First-principles data

Si3GeSn2 [I-4m2], +3% biaxial strain in the (001) plane, other dimensions held
functional: PET-OMAD-S (machine-learned potential)
strain energy: 18.39 meV per atom
average in-plane stress (tensile positive): 3.690 GPa

Zn2Y2Cu2As3P [No. 8], (001)-plane biaxial strain: -1%
functional: DFT-HSE06
average volume per atom: 19.0 Å³ per atom

LaZnAsO [R-3m]
functional: r2SCAN+D3(BJ)
calculated VBM–CBM gap: 1.29 eV
experiment: LaZnAsO (tetragonal ZrCuSiAs-type, P4/nmm): band gap 1.5 eV (quoted from earlier work)

TiMo2 [Cmcm]
functional: DFT-HSE06
density of states N(E) averaged over approximately EF ± 0.2 eV: 0.652 states/eV per atom

TiSn3S3Se5 [No. 156]
functional: optPBE-vdW
hole effective mass mh* harmonically averaged over directions: 0.717 mₑ

HfTi2 [P-6m2]
functional: DFT-r2SCAN
formation enthalpy: 0.07 eV per atom

Ag2PSe4 [I-42m]
functional: MS1
density of states N(E) averaged over approximately EF ± 0.2 eV: 0.542 states/eV per atom

beryllium selenide (BeSe) [No. 129]
functional: PET-MAD-S 1.6+D3(BJ) (machine-learned potential)
average volume per atom: 18.4 Å³ per atom

Os3As2 [P-3m1], +3% shear strain between [0001] and [11-20]
functional: DFT-HSE06
density of states N(E) averaged over approximately EF ± 0.2 eV: 0.465 states/eV per atom
strain energy: 4.574 meV per atom
shear stress τ: 3.458 GPa

RbMgAs [No. 129], lattice parameters set to RbMgP values
functional: DFT-HSE06
calculated VBM–CBM gap: 2.11 eV

GeSi3 [No. 148], uniaxial strain ε = +0.5% along [0001]
functional: GFN1-xTB (tight binding)
density of states N(E) averaged over approximately EF ± 0.2 eV: 0.139 states/eV per atom
strain energy: 0.177 meV per atom
uniaxial stress σ (positive in tension): 0.580 GPa

Cd3Al3Sb3SO2 [No. 8]
functional: DFT-r2SCAN
mean nearest-neighbor distance dNN(S): 2.248 Å
mean nearest-neighbor distance dNN(O): 1.771 Å

NbAuAl2 [No. 123], (100)-plane biaxial strain: +1%
functional: DFT-r2SCAN
remark: without LO-TO splitting
top zone-centre optical mode: 327 cm⁻¹

moncheite (platinum ditelluride), -2.4% biaxial (0001) strain at constant perpendicular cell length
functional: rev-vdW-DF2
density of states N(E) averaged over approximately EF ± 0.2 eV: 0.442 states/eV per atom
average Fermi velocity: 5.523 10⁵ m/s
strain energy: 18.88 meV per atom
average in-plane stress (tensile positive): -4.941 GPa

LiPd2Au9 [No. 164]
functional: DFT-PBEsol
density of states N(E) averaged over approximately EF ± 0.4 eV: 0.332 states/eV per atom

TiNbCo10 [No. 12]
functional: DFT-PBEsol
average volume per atom: 11.1 Å³ per atom

InSiCN [No. 156]
functional: DFT-PBEsol
hole effective mass mh* harmonically averaged over directions: 0.530 mₑ
G_VRH: 98.75 GPa
VRH-averaged elastic modulus E: 248.6 GPa
C11: 310.5 GPa
C12: 96.31 GPa

MgZn2O3 [No. 156], (0001)-plane biaxial strain: +4.5%
functional: DFT-PBEsol
softest optical mode frequency at q = 0 (negative if unstable): 83.43 cm⁻¹

Ni2Ga2Ge [No. 164]
functional: DFT-PBEsol
bulk modulus B0: 137 GPa

beta-gallium(II) sulfide [No. 194], uniaxial strain ε = +0.75% along [0001]
functional: DD-r2SCANH
calculated smallest valence-to-conduction band gap at the same k-point: 3.198 eV
experiment: unstrained GaS (P63/mmc): smallest direct gap 2.92 eV (modulated reflectance at room temperature)

Ra2MgCaSe4 [No. 10]
functional: DFT-PBEsol
remark: without LO-TO splitting
top zone-centre optical mode: 212 cm⁻¹

TiNbRu2 [Cmcm]
functional: PET-OMat-S (machine-learned potential)
softest optical mode frequency at q = 0 (negative if unstable): 118.7 cm⁻¹

AgSnGaF6 [No. 143]
functional: rVV10
electron effective mass m*: 1.34 mₑ

SrMg2Si2O7 [No. 44]
functional: PBEsol+U
calculated VBM–CBM gap: 3.72 eV

YRuAl2 [Cmcm]
functional: PET-OMat-S (machine-learned potential)
average volume per atom: 18.9 Å³ per atom

B2 CoFe
functional: r2SCAN+rVV10
magnetic moment: 2.41 μB/atom
experiment: saturation moment per atom 2.4 μB (nearly complete atomic order)

RbLiSnCl6 [No. 149]
functional: r2SCAN+D3(BJ)
formation enthalpy: -1.70 eV per atom

Ba2SiGeO6 [Fm-3m]
functional: DFT-PBEsol
formation enthalpy: -2.45 eV per atom

BaLaIr [No. 156]
functional: DFT-PBEsol
Debye characteristic temperature from elastic data: 114.4 K

Ti2Zn [No. 194]
functional: DFT-HSE06
remark: doubtful: a missing or small moment may come from starting with too little spin, or none
formation enthalpy: -0.03 eV per atom

Ca3SnSe4 [No. 123], (001)-plane biaxial strain: -0.8%
functional: DFT-PBEsol
average volume per atom: 25.4 Å³ per atom

Ga3AlPSb3 [No. 8], (010)-plane biaxial strain: -1%
functional: r2SCAN+D4
average volume per atom: 25.9 Å³ per atom